Simulation summary

Calculations on iridium silicide (IrSi) (Pm-3m, no. 221) with PBEsol yield a ΔHf of -0.33 eV/atom. Measurements on IrSi (Pnma) find a formation enthalpy of -128.8 kJ/mol, or -0.6675 eV/atom (powder, high-temperature direct synthesis calorimetry). With optB86b-vdW, we obtain for the Mn-Co-Ni compound MnCoNi6 (P4/mmm, no. 123) (remark: doubtful: it includes the strain energy of another functional's geometry) a ΔHf of -0.03 eV/atom. With LDA, we obtain for palladium gold nickel germanide (Pd2AuNiGe2) (P-6m2, no. 187) (remark: doubtful: it includes the strain energy of another functional's geometry) a ΔHf of -0.14 eV/atom. Calculations on Mo6O (P-31m) with WC yield a ΔHf of -0.09 eV/atom. With r2SCAN+rVV10, we obtain for NaMgF3 (Cmcm) (started as Cmc21) a ΔHf of -3.52 eV/atom. When NaMgF3 (Pnma) is measured, the formation enthalpy is -1716 kJ/mol, or -3.557 eV/atom (298 K). With PBE, we obtain for Ba2Ag2CTe (P-6m2, no. 187) (remark: doubtful: it includes the strain energy of another functional's geometry) a ΔHf of 0.00 eV/atom. With MACE-MPA-0 (machine-learned potential), we obtain for vanadium gallium phosphide (VGaP) (P-62m, no. 189) a ΔHf of -0.28 eV/atom. Calculations on Ag5PdSn2 (Pmm2) with r²SCAN yield a ΔHf of -0.07 eV/atom. Calculations on ScF3 (Pm-3m) with PBE yield a ΔHf of -3.97 eV/atom. When it is measured, the formation enthalpy is -1629.2 kJ/mol (298 K). Calculations on the Mg-Ag-Cu compound MgAgCu (Imma, no. 74) with rev-vdW-DF2 (remark: doubtful: it includes the strain energy of another functional's geometry) yield a ΔHf of -0.09 eV/atom. Calculations on MnSb2O6 (P321, no. 150) with PBE+U yield a ΔHf of -1.97 eV/atom. Calculations on HgMnS2 (P3m1) with PBE yield a ΔHf of -0.33 eV/atom. With LDA, we obtain for barium calcium zirconium oxide (BaCaZr2O6) (P4/mmm, no. 123) (remark: doubtful: it includes the strain energy of another functional's geometry) a ΔHf of -3.60 eV/atom. Calculations on gallium aluminum antimonide (GaAl5Sb6) (P3m1, no. 156) with SevenNet-0 (machine-learned potential) yield a ΔHf of -0.18 eV/atom. With PET-OMat-S (machine-learned potential), we obtain for 21R-ZnS (R3m (form 1) before relaxation) a ΔHf of -0.82 eV/atom. In the lab, ZnS (sphalerite, F-43m) shows a formation enthalpy of -206 kJ/mol (298 K). With PBE, we obtain for cesium gold copper bromide (CsAuCuBr3) (Ama2, no. 40) a ΔHf of -0.77 eV/atom.